DFT results

compound  symmetry  case  functional  remark  result  experimental value
Ti2MoCN2  #164  -  r2SCAN  -  volume 9.9 Å³/atom  -
InAuO  #67  -  SevenNet-l3i5 (machine-learned potential)  doubtful: it relaxed to a cell whose proportions differ from the given one's by over 8%; without LO-TO splitting  highest zone-center phonon frequency 528 cm-1  -
Rb2Sn2Cl3I3  #47  -  rev-vdW-DF2  doubtful: the gap is so narrow that the bands may be crossed or inverted  theoretical smallest direct gap 0.117 eV  -
Zr2MoN3  #164  -  LDA  -  density of states within about 0.2 eV of the Fermi level 0.520 states/eV per atom  -
NbMo3  #166  -  r2SCAN  -  density 9.779 g/cm³; mean distance to the nearest neighbour 2.758 Å; lattice constant a 9.005 Å; lattice constant c 2.762 Å; mean distance from the Nb site to its 8 nearest neighbours 2.759 Å  -
BiSbSe3  -  sheet  HSE06  doubtful  ionization energy 5.95 eV  -
HgCd3S3Te  Cm  -  r2SCAN  doubtful  hole mass (harmonic mean over directions) 0.230 m_e  -
Si2CGe  #115  -2% biaxial strain in the (001) plane  PBE  -  volume 15.0 Å³/atom  -
GdAu4Ge2  P42/mmc  -  PBE+U  -  volume 19.9 Å³/atom  -
InB3As4  #215  -  r2SCAN+D4  -  lowest optical phonon at the zone centre (negative if imaginary) 81.10 cm⁻¹  -
6H-silicon carbide  -  at 12 GPa, started as P63mc (form 2)  HSE06@PBE  -  theoretical band gap 2.95 eV  SiC (6H, P63mc) at ambient pressure: band gap 2.86 eV (300 K)
TiO2  P3121  on the lattice of SnO2  PBEsol  -  lowest optical phonon at the zone centre (negative if imaginary) 96.61 cm⁻¹; mean electronic relative permittivity 3.976; long-wavelength refractive index (mean over directions) 1.994; birefringence (extraordinary less ordinary index) 0.139  unstrained TiO2 (anatase, I41/amd): refractive index 2.52 (powder, pigment); unstrained TiO2 (rutile, P42/mnm): electronic permittivity 7.37 (weighted mean over directions), size of the birefringence 0.287 (mean value)
HfGe4SiN8  #12  -  PBE  -  hole mass (harmonic mean over directions) 0.404 m_e  -
Co2PtRuSi4  Pm  -  PET-OMat-S (machine-learned potential)  -  shear modulus (Hill average) 93.29 GPa; Young's modulus (Hill average) 240.1 GPa  -
KBiTi2O6  #123  at 10 GPa  r2SCAN  -  volume 11.3 Å³/atom  -
ScGaAl2O6  #146  +1.5% uniaxial strain along [0001]  PBEsol  doubtful  hole mass (harmonic mean over directions) 3.759 m_e  -
PdPb2  #140  +1% biaxial strain in the (001) plane  PBEsol  -  density of states within about 0.2 eV of the Fermi level 0.484 states/eV per atom; energy relative to the unstrained cell 1.724 meV/atom; mean in-plane stress, positive in tension 1.246 GPa  -
Cd3ZnSeTe3  R3m  -  SCAN  doubtful: it includes the strain energy of another functional's geometry  formation energy -0.51 eV/atom  -
PtSe2  -  sheet  HSE06@PBE  -  electron affinity 4.25 eV  -
ZrV2Cu9  #166  -  PBE  -  lattice constant a 5.406 Å; lattice constant c 19.38 Å  -
hexagonal GeSb4Te7  P-3m1  -1% biaxial strain in the (0001) plane  rev-vdW-DF2  doubtful: the gap is so narrow that the bands may be crossed or inverted  theoretical band gap 0.13 eV  GeSb4Te7 (amorphous): optical gap 0.5 eV (film, optical transmission)
rock-salt ytterbium monosulfide  #225  -  r2SCAN+D3(BJ)-ATM  -  volume 21.1 Å³/atom  volume 22.87 Å³/atom (diffraction)
zirconium silicate  #65  -  MACE-MPA-0 (machine-learned potential)  -  shear modulus (Hill average) 116.7 GPa; Young's modulus (Hill average) 298.8 GPa  ZrSiO4 (phase not stated): shear modulus 109 GPa (isotropic average), Young's modulus 195 GPa (298 K)
δ-niobium nitride  -  -  PW91  -  density of states within about 0.2 eV of the Fermi level 0.499 states/eV per atom; mean Fermi velocity 8.168 10⁵ m/s  -